First-principles data

DFT-r2SCAN run on rock-salt rubidium bromide in Fm-3m finished: atomic volume = 41.5 Å³/atom; vs experimental value: volume 40.65 Å³/atom (diffraction)
PET-OMAD-S (machine-learned potential) run on SnGe4SiN8 in C2/m, -1.2% isotropic strain within the (010) plane finished: strain energy = 4.496 meV/atom, ⟨σ_∥⟩ (tension positive) = -6.230 GPa
MACE-MPA-0 (machine-learned potential) run on MnFe3B4 in Pm finished: softest optical mode frequency at q = 0 (negative if unstable) = 172.1 cm-1
DFT-PBEsol run on Ruddlesden-Popper strontium orthotitanate in I4/mmm, P = 5 GPa finished: atomic volume = 13.0 Å³/atom; vs experimental value: Sr2TiO4 (I4/mmm) at ambient pressure: volume 13.58 Å³/atom (diffraction)
DFT-r2SCAN run on matlockite-type BaFCl in P4/nmm (remark: without LO-TO splitting) finished: ω_max(Γ) = 286 cm-1
DFT-PBE run on Al3PAs2 in I-4m2 (remark: doubtful) finished: electron effective mass = 0.33 m_0
DFT-PBE run on TiVS4, sheet, on the lattice of HfVS4 finished: D(E) averaged from about 0.2 eV below to about 0.2 eV above E_F = 0.495 states/eV per atom, spin polarization ratio near the Fermi energy = 87.56 %, highest spin magnetic moment among all atomic sites = 0.936 Bohr magnetons
MACE-MPA-0 (machine-learned potential) run on BaSrIrO4 in I4mm, -2.4% biaxial strain in the (001) plane finished: strain energy = 12.24 meV/atom, ⟨σ_∥⟩ (tension positive) = -5.793 GPa
PBE+D3(BJ) run on W2S3Se in P3m1, -1.2% isotropic strain within the (0001) plane finished: calculated E_g (direct) = 1.630 eV
DFT-r2SCAN run on NbWC2 in P-6m2 finished: atomic volume = 12.7 Å³/atom
PBEsol0 run on FeGaO3 (gallium ferrite) in R32 finished: calculated bandgap energy = 4.49 eV; vs experimental value: FeGaO3 (Pna21): band gap 2.3 eV (approximate value)
MACE-MPA-0 (machine-learned potential) run on CdTiSb2 in P3m1 (remark: doubtful: it relaxed to a cell whose proportions differ from the given one's by over 8%; without LO-TO splitting) finished: ω_max(Γ) = 188 cm-1
SevenNet-0 (machine-learned potential) run on B2 cobalt aluminide, fixed CoFe cell (remark: without LO-TO splitting) finished: ω_max(Γ) = 256 cm-1
PBE+D3(BJ) run on Sn4PtS2Se8 in P-3m1, P = 6 GPa finished: a = 3.747 Å, cell length c = 26.08 Å, mass density = 7.149 g/cm3, average distance from each atom to its closest neighbor = 2.626 Å, average nearest-neighbor distance at the 6-coordinate Pt site = 2.502 Å
revPBE+D3 run on InGaAl2N4 in Pm, sheared by +4.5% between the [001] and [010] axes finished: calculated E_g (direct) = 1.597 eV
MACE-MPA-0 (machine-learned potential) run on SnPb3Se2Te2 in C2/m finished: G_VRH = 20.22 GPa, E_Hill = 51.83 GPa